Computed values

crystal & symmetry & system & theory & remark & result & lab value \\
\hline
PtRh$_3$ & #44 & - & PET-MAD-S 1.6 (machine-learned potential) & - & average volume per atom 14.2 Å^3/atom & - \\
CoNi$_2$Pd$_2$ & #160 & - & PET-OMat-S (machine-learned potential) & - & VRH shear modulus G 76.27 GPa; Young's modulus E in the Hill approximation 200.7 GPa; second-order elastic constant C$_{11}$ 302.1 GPa; second-order elastic constant C$_{12}$ 132.9 GPa; second-order elastic constant C$_{13}$ 109.0 GPa; second-order elastic constant C$_{33}$ 325.2 GPa & - \\
CuI & P3m1 & +2% biaxial strain in the (0001) plane & MACE-MPA-0+D3(BJ) (machine-learned potential) & - & average volume per atom 26.1 Å^3/atom & unstrained CuI (F-43m): volume = 27.74 Å³/atom (diffraction) \\
CsTiBr3 & P63/mmc & +2% biaxial strain in the (0001) plane & PET-OMat-S (machine-learned potential) & - & strain energy per atom 1.859 meV/atom; ⟨σ$_∥$⟩ (tension positive) 0.402 GPa & - \\
AuLiO & #70 & - & PBE+D3(BJ) & - & formation enthalpy -0.97 eV atom⁻¹ & - \\
Sb2STe2 & R3m & - & PBEsol+D3(BJ) & - & VRH shear modulus G 31.81 GPa; Young's modulus E in the Hill approximation 79.74 GPa; second-order elastic constant C$_{11}$ 98.54 GPa; second-order elastic constant C$_{12}$ 29.28 GPa; second-order elastic constant C$_{13}$ 39.41 GPa & - \\
Ag$_2$BaO$_2$ & #141 & +1% biaxial strain in the (110) plane & PW91 & doubtful: the differences between the cells may be largely numerical noise or rounding & CBM effective mass 0.75 m0 & - \\
SnGe & P3m1 & -2.4% biaxial strain in the (0001) plane & PBEsol & - & average volume per atom 27.6 Å^3/atom & - \\